Calculated properties

Q: What does PBE+U give for BiVO4 (space group P4/nbm)?
A: The volume is 13 Å³/atom.
As measured, BiVO4 (Pbcn) has a volume of 13.51 Å³/atom (diffraction).

Task: estimate the LDA result for Zn3S2Se (space group Imm2).
Answer: formation energy -0.8 eV/atom

Q: What does HSE06@PBE give for a (11-20)-oriented CuPt-type In0.5Ga0.5P surface (t_film = 6.1 Å)?
A: The ionization potential is 5.7 eV.

Q: What does r2SCAN give for the Bi_Se defect (site 2 of 3) in ordered CdS0.25Se0.75 (space group P3m1) (site fraction 1/12) (remark: doubtful: the moment doesn't fit the electron count, so bands are partly filled on this k-mesh)?
A: The net spin moment of the cell is 0.782 μB and the largest spin moment on one atom is 0.243 μB.

Q: What does revPBE give for B2NP (space group P3m1)?
A: The volume is 9 Å³/atom.

Task: estimate the PBE result for the (100) surface of NbNi3 (space group Pmmn) (4.3 Å film).
Answer: density of states within about 0.2 eV of the Fermi level 0.859 states/eV per atom

Task: estimate the r2SCAN result for SrPbHfTiO6 (space group Pmmm) (remark: doubtful: it includes the strain energy of another functional's geometry).
Answer: energy of mixing from Sr2HfTiO6 and Pb2HfTiO6 in the P4/mmm structure -0.260 meV/atom

Task: estimate the HSE06 result for the Sb_P^{×} defect in ordered NaMgSb0.75P0.25 (space group Cm) (48 atoms per supercell).
Answer: theoretical widest gap near the Fermi level 1.246 eV and theoretical gap between filled and empty levels 1.246 eV